| Crystal | Symmetry | System | Functional | Remark | Result | experimental value |
|---|---|---|---|---|---|---|
| cubic CaLaSn$_{4}$ | F$\bar{4}$3m, no. 216 | - | PBEsol | - | mean atomic volume 27.8 Å³ per atom | - |
| pyrochlore Bi$_{2}$Sn$_{2}$O$_{7}$ | - | biaxially strained by -1% in the (110) plane | DD-r²SCANH | - | calculated E$_{g}$ (direct) 4.645 eV | - |
| monoclinic Cd$_{3}$S$_{2}$Te | Cm, no. 8 | +4.5% equibiaxial strain in (001), other strain components zero | HSE06 | - | electron effective mass m* 0.13 mₑ | - |
| trigonal Ga$_{3}$B$_{2}$SbN$_{3}$As$_{3}$ | P31m, no. 157 | - | r2SCAN | - | density 5.747 g cm⁻³; mean nearest-neighbour (NN) spacing 1.911 angstrom; lattice parameter a 6.074 angstrom; c 5.601 angstrom; mean radius of the first coordination shell around the boron site 1.522 angstrom | - |
| orthorhombic Cs$_{4}$Mg$_{2}$Cd$_{2}$BiSb$_{3}$ | Fmm2, no. 42 | pressure: 1.5 GPa | TASK | - | hole conductivity effective mass (directional harmonic mean) 0.436 mₑ | - |
| Ti2Ni6B | Fm-3m | - | r2SCAN | - | density 7.604 g cm⁻³; mean nearest-neighbour (NN) spacing 2.089 angstrom; lattice parameter a 7.372 angstrom; mean radius of the first coordination shell around the nickel site 1.941 angstrom | - |
| tetragonal Mg$_{2}$SnSiN$_{4}$ | I$\bar{4}$2m, no. 121 | pressure: 1.5 GPa | HSE06 | - | electron effective mass m* 0.26 mₑ | - |
| C14H10 | P21 | at 2 GPa | rVV10 | doubtful: the cell isn't fully relaxed; without LO-TO splitting | highest optical phonon frequency at Γ 3156 1/cm | C14H10 (P21) at ambient pressure: highest zone-centre phonon 3088 cm⁻¹ (295 K, Raman scattering) |